DFT results

compound, symmetry, case, measured, method, remark, result
YWO4, I41/a, -, -, PET-MAD-S 1.6 (machine-learned potential), -, volume 12.6 Å³/atom
hexagonal WSe2, P-6m2, P = 8 GPa, WSe2 (P63/mmc) at ambient pressure: volume = 20.15 Å³/atom (diffraction), r²SCAN+rVV10, -, volume 19.9 Å³/atom
rhombohedral NaClF6, R-3m, -, -, LDA, -, heat of formation -1.39 eV/atom
orthorhombic V15Fe, Cmmm, -, -, r2SCAN, -, density of electronic states g(E) within roughly 0.4 eV on either side of the Fermi level 1.393 states/eV per atom
monoclinic In3NAsSb, Cm, -, -, r2SCAN, -, density of electronic states g(E) within roughly 0.4 eV on either side of the Fermi level 0.170 states/eV per atom; ΔE relative to the Cm ordered structure (33% unlike pairs) -0.991 meV/atom
tetragonal Sr2MgPd4Sb3, P-4m2, -, -, PET-MAD-S 1.6 (machine-learned potential), -, heat of formation -0.87 eV/atom
tetragonal MnCo3Fe2Ni2, P-4m2, -, -, r2SCAN, not the ground state; doubtful, volume 11.4 Å³/atom
monoclinic Sc2CuC2, C2/m, "[001] axis strained by -3%, remaining dimensions unchanged", -, r2SCAN, -, "density of electronic states g(E) within roughly 0.2 eV on either side of the Fermi level 0.349 states/eV per atom; strain-induced change in total energy 6.139 meV/atom; uniaxial stress (+ tensile, − compressive) -4.679 GPa"
monoclinic Ce2IrGe, P21/m, -, -, BEEF-vdW, -, density of electronic states g(E) within roughly 0.2 eV on either side of the Fermi level 2.201 states/eV per atom; spin polarization near the Fermi level 52.61 %; highest spin moment of any atom 0.474 μB
monoclinic CaNb2S6, C2/m, -, -, PBEsol, -, volume 23.6 Å³/atom
O1-NiO2, -, initial structure: C2/m, -, rev-vdW-DF2, -, polycrystalline shear modulus in the Voigt-Reuss-Hill approximation 45.22 GPa; Young's modulus E in the Hill approximation 112.6 GPa; elastic constant C11 342.5 GPa; elastic constant C12 85.13 GPa; elastic constant C13 21.75 GPa
monoclinic Ag7Cu3, C2/m, P = 12 GPa, -, TASK, -, density of electronic states g(E) within roughly 0.2 eV on either side of the Fermi level 0.226 states/eV per atom
monoclinic AgGaSO, Pc, "P1 ordered phase, 50% dissimilar pairs", -, PBEsol, -, directionally averaged hole effective mass (harmonic mean) 1.251 mₑ; median optical transition energy 5.238 eV; E − E(I212121 ordering) 14.01 meV/atom
trigonal Hf2NbS3Te3, P3m1, ε_biax = -1% in the (0001) plane, -, HSE06+D3(BJ), -, density of electronic states g(E) within roughly 0.2 eV on either side of the Fermi level 0.359 states/eV per atom
orthorhombic ordered AgGaSe1.5S0.5, Fmm2, -, -, r2SCAN, -, heat of formation -0.40 eV/atom
orthorhombic Lu3CAs, Cmcm, -, -, PBEsol, -, volume 19.1 Å³/atom
monoclinic NiFe2Se4, C2/m, -, "b = 3.54 Å (X-ray diffraction, on the paper's own axes)", r2SCAN, doubtful, lattice parameter along the a axis 12.91 Å; length of lattice vector b 3.514 Å; c lattice constant 6.246 Å; volumetric mass density 6.492 g/cm^3; mean nearest-neighbour (NN) spacing 2.473 Å; β (conventional cell) 118.6 degrees
tetragonal LiAg2PS4, I-42m, -, -, PBEsol, -, electron effective mass 0.29 mₑ
TiVFeCo, F-43m, "+1.6% biaxial strain in the (001) plane, other dimensions held", -, PBEsol, -, magnetization M 0.43 μ_B/atom
trigonal GeSi5, P-3m1, under uniaxial strain of +1% in the [0001] direction, -, PBEsol, without LO-TO splitting, ω_max(Γ) 499 1/cm
rhombohedral Hg6S3Se2Te, R3m, -, -, PBEsol, -, volume 28.1 Å³/atom
monoclinic ordered Cd0.25Hg0.25Zn0.5S0.75Se0.25, Cm, -, -, PET-OMat-S (machine-learned potential), -, heat of formation -0.57 eV/atom
monoclinic Si2GeC3, Cm, "Cm ordered phase, 36% dissimilar pairs", -, PET-OMat-S (machine-learned potential), -, volume 11.0 Å³/atom
CoPtSi2, P21, -, -, MACE-MPA-0 (machine-learned potential), -, volume 12.7 Å³/atom